Computed values

Q: What does LDA (VWN) give for FeSi-type MnSi?
A: The net magnetic moment is 0.46 μB/atom.
In experiments on it, the saturation moment per atom is 0.2 μB (cubic B20, single crystal, SQUID magnetometry).

Q: What does r2SCAN meta-GGA give for tetragonal Al₄Co₅ [I4/mmm, tetragonal] (-4.5% biaxial strain parallel to (001), zero out-of-plane strain)?
A: The net magnetic moment is 0.42 μB/atom.

Task: estimate the r2SCAN meta-GGA result for hexagonal SnRhU [P6̄2m, hexagonal].
Answer: net magnetic moment 0.78 μB/atom

Task: estimate the DFT-LDA result for Ni5LiP [P4/mmm] (+4.5% uniaxial strain along [110]).
Answer: net magnetic moment 0.00 μB/atom

Task: estimate the HSE06 hybrid DFT result for tetragonal AlCoFe [I4mm, tetragonal].
Answer: net magnetic moment 1.42 μB/atom

Q: What does r2SCAN meta-GGA give for BaCaIr2O8 [C2]?
A: The net magnetic moment is 0.17 μB/atom.

Q: What does r2SCAN meta-GGA give for tetragonal Ni₂PtMnW₂ [P4mm, tetragonal] (under biaxial strain of +0.8% in the (100) plane)?
A: The net magnetic moment is 0.00 μB/atom.

Q: What does DFT (PBEsol) give for trigonal Mn₇MgS₄Se₄ [P3m1, trigonal] (in the unit cell of MgZn₇S₄Se₄)?
A: The net magnetic moment is 2.07 μB/atom.

Q: What does AM05 give for tetragonal Al₃NiCo₄ [P4mm, tetragonal]?
A: The net magnetic moment is 0.60 μB/atom.

Q: What does r2SCAN meta-GGA give for Ruddlesden–Popper V₂Sr₃O₇ [I4/mmm, tetragonal] (under an applied pressure of 4.5 GPa)?
A: The net magnetic moment is 0.17 μB/atom.

Task: estimate the r2SCAN meta-GGA result for WIrCo2 [Cmcm] (+1.6% biaxial strain in the (010) plane, other dimensions held).
Answer: net magnetic moment 0.42 μB/atom

Q: What does mBEEF give for orthorhombic PtTbC₂ [Amm2, orthorhombic] (-2% [100] uniaxial strain)?
A: The net magnetic moment is 1.44 μB/atom.

Q: What does r2SCAN meta-GGA give for monoclinic MoTiHf₂O₈ [C2/m, monoclinic]?
A: The net magnetic moment is 0.17 μB/atom.

Task: estimate the DFT-LDA result for monoclinic Cr₅Sc [C2/m, monoclinic] (in the unit cell of ScMo₅) (remark: doubtful).
Answer: net magnetic moment 0.20 μB/atom

Task: estimate the HSE06 hybrid DFT result for rhombohedral AlMnO₃ [R3̄, rhombohedral] (remark: not the ground state).
Answer: net magnetic moment 0.80 μB/atom

Task: estimate the vdW-DF-cx+U result for monoclinic MnCdSe₂ [Cm, monoclinic].
Answer: net magnetic moment 0.00 μB/atom

Q: What does r2SCAN meta-GGA give for Fe2Co5Ni [I4/mmm]?
A: The net magnetic moment is 1.88 μB/atom.

Task: estimate the SOGGA11 result for monoclinic PdMnO₄ [P2₁/c, monoclinic].
Answer: net magnetic moment 0.00 μB/atom

Q: What does optPBE-vdW give for triclinic WCrO₄ [P1̄, triclinic]?
A: The net magnetic moment is 0.50 μB/atom.

Q: What does MS-B86bl give for tetragonal Pd₅MnIn₄ [P4/mmm, tetragonal] (in the unit cell of Mg₄MnPd₅)?
A: The net magnetic moment is 0.43 μB/atom.

Task: estimate the MN12-SX result for trigonal CrTa₂Ba₃O₉ [P3̄m1, trigonal] (+2% [0001] uniaxial strain).
Answer: net magnetic moment 0.13 μB/atom

Task: estimate the MGGAC result for Co2NiCu3 [P3m1].
Answer: net magnetic moment 0.70 μB/atom

Task: estimate the r2SCAN meta-GGA result for orthorhombic Ni₄PtFe₂ [Imm2, orthorhombic].
Answer: net magnetic moment 1.32 μB/atom

Task: estimate the rVV10 result for trigonal NbMoSeTe₃ [P3m1, trigonal] (in the unit cell of MoVSeTe₃).
Answer: net magnetic moment 0.09 μB/atom